Simulation summary

Within HSE06+D3, Cs6GaSb3 [P21/m] is found to have a theoretical smallest direct band-gap energy Eg,dir of 1.55 eV, a ρ of 4.98 g/cm^3 and a signed distance to the hull of all other phases (positive above) of -58 meV per atom.

MgMnVB2O6 [Pnn2, no. 34] was studied in hybrid DFT (HSE06), where its theoretical smallest direct band-gap energy Eg,dir equals 3.15 eV.

Within hybrid DFT (HSE06), PtCaO2 [C2/m, no. 12] is found to have a theoretical smallest direct band-gap energy Eg,dir of 3.75 eV.

Within hybrid DFT (HSE06), PtGe2O6 [P42/mnm, no. 136] is found to have a theoretical smallest direct band-gap energy Eg,dir of 3.38 eV.

Within hybrid DFT (HSE06), Zn2Cu3AsO6 [R-3c, no. 167] is found to have a theoretical smallest direct band-gap energy Eg,dir of 2.04 eV.

Within hybrid DFT (HSE06), AlLu3SrSiO9 [P21/c, no. 14] is found to have a theoretical smallest direct band-gap energy Eg,dir of 5.95 eV.

Zn(OH)2·H2O [P31c, no. 159] was studied in hybrid DFT (HSE06), where its theoretical smallest direct band-gap energy Eg,dir equals 5.39 eV.

Within hybrid DFT (HSE06), Cs2O [P42/mnm] is found to have a theoretical smallest direct band-gap energy Eg,dir of 1.57 eV. Experiment gives Cs2O (R-3m) a smallest direct gap of 2.2 eV (powder, 4.2 K, optical absorption).

AlScTeO6 [P312, no. 149] was studied in hybrid DFT (HSE06), where its theoretical smallest direct band-gap energy Eg,dir equals 5.42 eV, its theoretical band gap including spin-orbit coupling equals 5.31 eV, its ρ equals 5.06 g/cm^3 and its signed distance to the hull of all other phases (positive above) equals 19 meV per atom.

Nb3TiHf2O9N3 [P21, no. 4] was studied in hybrid DFT (HSE06), where its theoretical smallest direct band-gap energy Eg,dir equals 3.48 eV, its theoretical band gap including spin-orbit coupling equals 3.47 eV, its ρ equals 7.03 g/cm^3 and its signed distance to the hull of all other phases (positive above) equals 78 meV per atom.

La2HgO4 [P-3m1] was studied in DFT (r2SCAN), where its theoretical smallest direct band-gap energy Eg,dir equals 3.02 eV.

B4O3N2 [C2/c, no. 15] was studied in hybrid DFT (HSE06), where its theoretical smallest direct band-gap energy Eg,dir equals 6.24 eV.